{"compound": "CSi₂", "space_group": "C2/m, #12", "system": "-2.4% (100) biaxial strain", "method": "MEAM (force field)", "volume [Å³ per atom]": 12.8}
{"compound": "olivine-type Mg₂SnS₄", "system": "under uniaxial strain of +2.4% in the [010] direction", "method": "MACE-MPA-0 (machine-learned potential)", "volume [Å³ per atom]": 22.5}
{"compound": "Ti3CN2", "space_group": "Immm", "system": "-2.4% biaxial strain in the (001) plane", "method": "PBE", "volume [Å³ per atom]": 9.4}
{"compound": "LuTaO₄ (lutetium orthotantalate)", "space_group": "P4̄m2, #115", "system": "under an applied pressure of 5 GPa", "method": "PBEsol", "volume [Å³ per atom]": 10.8, "experiment": "LuTaO4 (P2/c) at ambient pressure: volume = 11.92 Å³/atom (diffraction)"}